DFT results

compound; symmetry; case; observed; theory; remark; result
SiC(10-10) slab; P6_3/mmc; 7.4 Å film; SiC (phase not stated): work function 3.5 eV (apparent (Richardson) work function, thermionic emission); DFT (PBE); -; vacuum work function 5.99 eV
As; Cmce; -; -; DFT (LDA); -; electronic density of states near the Fermi level (within about 0.2 eV) 0.093 states/eV per atom
InAlGa4N6; Cm; -; -; DFT (PBEsol); -; "mean separation ⟨d⟩ between gallium and its 4 closest neighbors 1.956 angstrom; mean separation ⟨d⟩ between aluminum and its 4 closest neighbors 1.928 angstrom"
Ge2SSe; Pmc2_1; -; Ge2SSe (alloy, Pnma): band gap 1.38 eV (polarised absorption and photoreflectance); optB88-vdW; -; calculated band gap E_g 0.97 eV
Mo4Se5S3; Cm; -; -; DFT (r2SCAN); -; "calculated largest E_g near the Fermi energy 0.967 eV; calculated ε(lowest unoccupied) − ε(highest occupied) 0.967 eV"
Na4H3F; Pm-3m; -; -; DFT (PBEsol); -; static ε_r 8.0
Ti2CN; R-3m; -; -; DFT (PBE); -; electronic density of states near the Fermi level (within about 0.4 eV) 0.310 states/eV per atom
GaBAsSb(11-20) slab; R3m; 7.7 Å film; -; HSE06@PBE; -; calculated band gap E_g 1.16 eV
CrFeNiCu(110) slab; P4mm; 5.2 Å film; -; DFT (PBEsol); doubtful; surface energy σ 2.45 J m⁻²
Ga6P5As; Cm; neutral gallium vacancy (site 6 of 6), 36-atom cell; -; DFT (PBE); doubtful; "total magnetization of the cell 0.332 μB; largest single-site spin moment (m_max) 0.037 μB"
Sc2InAl3N6(10-10) slab; P31m; 14.8 Å film; -; DFT (LDA); doubtful: it includes the strain energy of another functional's geometry; surface energy σ 1.59 J m⁻²
TaWS4; P-6m2; Cl substituting for S (next to 3 Ta), 1 in 16; -; DFT (r2SCAN); -; electronic density of states near the Fermi level (within about 0.4 eV) 0.229 states/eV per atom
rock-salt SnSe; Fm-3m; (110) surface, 10.6 Å film; SnSe (Pnma): work function 3.9 eV; DFT (PBE); -; vacuum work function 3.85 eV
VW2N3; Amm2; tin atom occupying a tungsten lattice site (site 1 of 2), 25% Sn; -; WC; doubtful: the average over energy may be far from the value at the Fermi level itself, and can even change the other way; electronic density of states near the Fermi level (within about 0.4 eV) 0.422 states/eV per atom
perovskite Ti3AlC; -; -; -; LAK; -; electronic density of states near the Fermi level (within about 0.4 eV) 0.619 states/eV per atom
YCuAs2; P4/nmm; -; -; DFT (LDA); doubtful: it includes the strain energy of another functional's geometry; ΔH_f -0.89 eV/atom
ScCd3; P6_3/mmc; neutral cadmium vacancy, 24-atom cell, Cd-rich; -; DFT (LDA); doubtful: it includes the strain energy of another functional's geometry; formation energy 1.55 eV
theta-Al2O3(001) slab; -; 21.9 Å film; Al2O3 (phase not stated): mean surface energy 0.905 J/m² (polycrystal); r2SCAN+D4; doubtful: it includes the strain energy of another functional's geometry; surface energy σ 1.90 J m⁻²
Y2HfO5(001) slab; Cmcm; 5.4 Å film; -; DFT (PBEsol); -; calculated direct band gap 2.857 eV
In4GaAs5; R3m; -; -; DFT (PBEsol); -; "arithmetic mean of the Voigt and Reuss shear moduli 27.03 GPa; VRH Young's modulus 70.07 GPa; C11 97.49 GPa; C12 40.33 GPa; C13 32.68 GPa; C33 109.4 GPa"
In2Te3; R-3m; two-dimensional (2D) nanosheet, 2 layers; -; vdW-DF-cx; -; electronic density of states near the Fermi level (within about 0.2 eV) 0.344 states/eV per atom
Li5Bi; R32; neutral Bi vacancy, 24-atom cell, Bi-rich; -; SevenNet-0 (machine-learned potential); -; formation energy 2.94 eV
Y2Al3N5; R-3m; neutral aluminum vacancy (site 1 of 2), 40-atom cell; -; DFT (PBEsol); -; "mean outward NN displacement Δr around the defect 0.136 angstrom; max. displacement of host atoms 0.150 angstrom"
CuZnO2; P3m1; nitrogen atom occupying an oxygen lattice site (site 2 of 6), 1 in 18; -; DFT (r2SCAN); -; ΔE_sub 4.14 eV
InGaAl2Sb4; I-42m; -; -; DFT (PBEsol); doubtful; electron effective mass m* 0.12 m0
ZrTiSi4(010) slab; Amm2; 7.2 Å film; -; DFT (PBEsol); -; vacuum work function 4.41 eV
AgCuAl2(110) slab; P4mm; 5.9 Å film; -; DFT (PBEsol); -; electronic density of states near the Fermi level (within about 0.2 eV) 0.383 states/eV per atom
Bi2Se3; -; chlorine atom occupying a selenium lattice site (6-fold site) in a sheet, under +1% of biaxial strain in its plane, 16.7% Cl; -; SCAN; -; vacuum work function 4.44 eV
Mo3CrN4; P-6m2; -; -; DFT (PBEsol); -; "a 2.789 angstrom; c-axis lattice parameter 11.08 angstrom"
Hf2N2S; P-3m1; -; -; DFT (r2SCAN); -; "a 3.569 angstrom; c-axis lattice parameter 6.400 angstrom"
WMoS2Se2; Pm; antimony atom occupying a molybdenum lattice site (site 2 of 2), 1 in 4; -; PBE+D3(BJ); -; "a 5.688 angstrom; unit cell dimension b 3.289 angstrom; c-axis lattice parameter 12.36 angstrom; average distance from the impurity site to the 6 nearest atoms 2.611 angstrom; atomic volume change ΔΩ/Ω_0 3.691 %"
Al2SeS; P6_3mc; two-dimensional (2D) nanosheet, 2 layers; -; DFT (LDA); doubtful; ionization potential 5.76 eV